Calculated properties

Fe<sub>2</sub>CuNi (P4/mmm)
functional: EAM (force field)
Voigt–Reuss–Hill shear modulus: 45.28 GPa
polycrystalline Young's modulus (Hill): 121.9 GPa
C<sub>11</sub>: 230.2 GPa
C<sub>12</sub>: 43.99 GPa
C<sub>13</sub>: 121.9 GPa
C<sub>33</sub>: 153.7 GPa

Co<sub>2</sub>AgPd (P-6m2), 1 + 1 superlattice
functional: PET-OMat-S (machine-learned potential)
Voigt–Reuss–Hill shear modulus: 55.63 GPa
polycrystalline Young's modulus (Hill): 147.7 GPa
C<sub>11</sub>: 235.6 GPa
C<sub>12</sub>: 119.4 GPa
C<sub>13</sub>: 85.42 GPa
C<sub>33</sub>: 235.8 GPa

AlSb (F-43m)
functional: PBEsol
Voigt–Reuss–Hill shear modulus: 28.79 GPa
polycrystalline Young's modulus (Hill): 72.56 GPa
C<sub>11</sub>: 77.52 GPa
C<sub>12</sub>: 36.86 GPa
C<sub>44</sub>: 36.35 GPa
Poisson's ratio ν<sub>H</sub> in the Hill approximation: 0.260
experimental value: shear modulus = 31.9 GPa, Young's modulus = 79.4 GPa (zincblende, isotropic polycrystal average), C11 = 87.69 GPa (single crystal, 298 K), C12 = 43.41 GPa (zinc blende, 300 K), C44 = 40.76 GPa, Poisson's ratio = 0.33 (zincblende)

BaSrPt<sub>2</sub>P<sub>2</sub> (P-3m1)
functional: PET-OMat-S (machine-learned potential)
Voigt–Reuss–Hill shear modulus: 31.39 GPa
polycrystalline Young's modulus (Hill): 83.28 GPa
C<sub>11</sub>: 144.6 GPa
C<sub>12</sub>: 85.38 GPa
C<sub>13</sub>: 45.40 GPa
C<sub>33</sub>: 104.0 GPa

InAlO3 (Cm)
functional: SevenNet-0 (machine-learned potential)
Voigt–Reuss–Hill shear modulus: 32.11 GPa
polycrystalline Young's modulus (Hill): 90.04 GPa
maximum phonon frequency at Γ (simulation cell): 736.1 cm^-1
Poisson's ratio ν<sub>H</sub> in the Hill approximation: 0.402
v<sub>L</sub> (polycrystal): 6.058 km/s
transverse acoustic velocity v<sub>T</sub> in polycrystalline form: 2.450 km/s

Li<sub>3</sub>PSe<sub>2</sub>S<sub>2</sub> (P-42m), 2 + 2 superlattice
functional: PET-OMAD-S (machine-learned potential)
Voigt–Reuss–Hill shear modulus: 10.46 GPa
polycrystalline Young's modulus (Hill): 28.25 GPa
Poisson's ratio ν<sub>H</sub> in the Hill approximation: 0.351
v<sub>L</sub> (polycrystal): 4.073 km/s
transverse acoustic velocity v<sub>T</sub> in polycrystalline form: 1.953 km/s
Debye temperature (elastic): 238.0 K

Cs<sub>2</sub>CdPbF<sub>6</sub> (Fm-3m), 1 + 1 superlattice
functional: PET-MAD-S 1.6 (machine-learned potential)
Voigt–Reuss–Hill shear modulus: 21.67 GPa
polycrystalline Young's modulus (Hill): 57.02 GPa
Poisson's ratio ν<sub>H</sub> in the Hill approximation: 0.316
v<sub>L</sub> (polycrystal): 3.723 km/s
transverse acoustic velocity v<sub>T</sub> in polycrystalline form: 1.932 km/s
Debye temperature (elastic): 237.2 K

MgZnCd<sub>2</sub>Te<sub>4</sub> (Pmm2), 1 + 1 superlattice
functional: PET-OMat-S (machine-learned potential)
Voigt–Reuss–Hill shear modulus: 14.14 GPa
polycrystalline Young's modulus (Hill): 37.51 GPa
Poisson's ratio ν<sub>H</sub> in the Hill approximation: 0.327
v<sub>L</sub> (polycrystal): 3.306 km/s
transverse acoustic velocity v<sub>T</sub> in polycrystalline form: 1.678 km/s
Debye temperature (elastic): 172.7 K

Cu<sub>2</sub>ZnSnSe<sub>2</sub>S<sub>2</sub> (P-4), 2 + 2 superlattice
functional: PET-MAD-S 1.6 (machine-learned potential)
Voigt–Reuss–Hill shear modulus: 26.81 GPa
polycrystalline Young's modulus (Hill): 70.75 GPa

Nb<sub>2</sub>CO (R-3m)
functional: MACE-MPA-0 (machine-learned potential)
Voigt–Reuss–Hill shear modulus: 44.80 GPa
polycrystalline Young's modulus (Hill): 124.8 GPa
C<sub>11</sub>: 262.2 GPa
C<sub>12</sub>: 138.7 GPa
C<sub>13</sub>: 162.7 GPa
C<sub>33</sub>: 313.1 GPa

HfScN2 (P4/mmm), 3 + 3 superlattice
functional: SevenNet-l3i5 (machine-learned potential)
Voigt–Reuss–Hill shear modulus: 126.0 GPa
polycrystalline Young's modulus (Hill): 318.8 GPa
Poisson's ratio ν<sub>H</sub> in the Hill approximation: 0.265
v<sub>L</sub> (polycrystal): 6.610 km/s
transverse acoustic velocity v<sub>T</sub> in polycrystalline form: 3.740 km/s
Debye temperature (elastic): 547.3 K

In<sub>3</sub>AlP<sub>2</sub>Sb<sub>2</sub> (Pmm2)
functional: PET-OMAD-S (machine-learned potential)
Voigt–Reuss–Hill shear modulus: 23.49 GPa
polycrystalline Young's modulus (Hill): 61.60 GPa
maximum phonon frequency at Γ (simulation cell): 351.9 cm^-1